Within r²SCAN, V4S9Br4 (P4/nmm, #129) is found to have a formation energy of -0.91 eV per atom. the iridium tin sulfide IrSn3S (C2/c, #15) was studied in r2SCAN+rVV10, where its volume equals 23.6 Å³ per atom. The (100) surface of rock-salt TaC (Fm-3m) (sites: 1) was studied in RPA, on RPBE's structures, where its adsorption energy of H in the RPA equals 0.08 eV, its adsorption energy of OH in the RPA equals -0.85 eV and its adsorption energy of H less that of OH in the RPA equals 0.93 eV. Within r²SCAN, the (10-11) face of hafnium zirconium carbide HfZr3C2 (R-3m, #166) is found to have a surface energy of 2.31 J/m². A sodium interstitial (Na_i) in inverse spinel Zn2SnO4 (Imma, #74) was studied in the study of a defect (r2SCAN, against HSE06's band edges), where its defect's formation energy in mid-gap, under the growth that favours it equals 0.58 eV and its interstitial's formation energy in mid-gap, from its element equals -0.99 eV. Within r2SCAN+rVV10, the zinc bismuth antimonide Zn3Bi4Sb2 (P-1, #2) is found to have a shear modulus of 19 GPa and a Young's modulus of 49 GPa. The (101) face of palladium boride Pd2B (Pnnm, #58) was studied in r²SCAN, where its surface energy equals 1.67 J/m². Within the study of a defect (r2SCAN, against HSE06's band edges), a nickel interstitial (Ni_i) in monoclinic LaTaO4 is found to have a defect's formation energy in mid-gap, under the growth that favours it of 0.64 eV and an interstitial's formation energy in mid-gap, from its element of 0.64 eV. Within r²SCAN, a hydrogen interstitial (H_i) in La2NiGa intermetallic (P21/m, #11) is found to have a binding energy of one added H atom of 0.83 eV, a volume that one added H atom takes up of 4.1 Å³ and a change of the cell's net moment with one H atom added of 0.00 μB. Within HSE06, AgIn2I3 (Pnma) is found to have a computed band gap of 2.40 eV. Within r2SCAN+U, Cu7InCr8O32 (P-1) is found to have a volume of 12.0 Å³ per atom. A manganese interstitial (Mn_i) in Na2CdGe2Se6 (Cc, #9) was studied in r2SCAN+rVV10, where its volume that one added Mn atom takes up equals 15.1 Å³ and its change of the cell's net moment with one Mn atom added equals 5 μB. SrCu2Al3 intermetallic (P6/mmm, #191) was studied in r²SCAN, where its shear modulus equals 62 GPa and its Young's modulus equals 149 GPa. Within a hybrid's calculation of manganese's light (HSE06 ΔSCF on r2SCAN+U's structure, scaled to measurement), Mg2GeO4 (Pnma) is found to have an energy of Mn²⁺'s emission of 1.898 eV. Within r²SCAN, the scandium germanide Sc5Ge3 (P63/mcm, #193) is found to have an elongation of the equilibrium shape of 1, a flatness of the equilibrium shape of 1.26, a share of the equilibrium shape on its main form of face of 28 %, a mean surface energy of the equilibrium shape of 1.514 J/m², a formation energy of a 5 nm particle of -0.683 eV per atom and a sphericity of the equilibrium shape of 0.97. Within r2SCAN+U, Ba7CaCr8F40 (P1) is found to have a shear modulus of 23 GPa and a Young's modulus of 58 GPa. Zr4PSe5 (C2/m) was studied in r2SCAN+rVV10, where its computed band gap equals 0.00 eV. The (510) face of monoclinic FeGe was studied in r²SCAN, where its surface energy equals 1.28 J/m². TaCd8Zn7Si16P32 (I-4, #82) was studied in r²SCAN, where its formation energy equals -0.29 eV per atom. Within HSE06, Rb3AuPb4 intermetallic (Pmmn, #59) is found to have a computed least direct gap of 0.88 eV and a computed band gap with spin-orbit coupling of 0.72 eV. Within r2SCAN+rVV10, MnGe2Se4 (C2/m, #12) is found to have a volume of 25.1 Å³ per atom. Within r²SCAN, the (114) face of ScMn2Al5 intermetallic (I4/mmm, #139) is found to have a surface energy of 1.51 J/m². The (131) face of BaCuSn2 intermetallic (Cmcm, #63) was studied in r²SCAN, where its work function equals 3.37 eV. DyFe5B2 (Immm) was studied in r²SCAN, where its volume equals 11.7 Å³ per atom.